Computed values

Q: What does PBEsol give for CoPd₃Pt₃ (R3m) (FM ordering)?
A: The volume is 14.3 Å³/atom.

Q: What does r2SCAN+rVV10 give for Nb₃SnS₅Se₃ (P3m1) (external pressure of 0.5 GPa)?
A: The volume is 21.2 Å³/atom.

Task: estimate the vdW-DF3-opt1 result for Sn₂Se₃ (R3̄m).
Answer: volume 25.5 Å³/atom

Task: estimate the r2SCAN+SOC result for HfRhP (Pnma) ((001)-plane biaxial strain: -1.5%).
Answer: volume 14.7 Å³/atom

Task: estimate the PBEsol result for ordered Cd₀.₅Zn₀.₅O (P3m1).
Answer: volume 13.9 Å³/atom

As measured, CdSe (P63mc) has a volume of 28.05 Å³/atom (diffraction).
Q: What does LDA give for CdSe (I4̄3m)?
A: The volume is 35.0 Å³/atom.

Q: What does MACE-MPA-0 (machine-learned potential) give for ordered Ba₁.₅Ca₀.₅PbO₄ (P3̄m1)?
A: The volume is 19.3 Å³/atom.

Task: estimate the r2SCAN+SOC result for V₅Pb (Cmmm).
Answer: volume 14.8 Å³/atom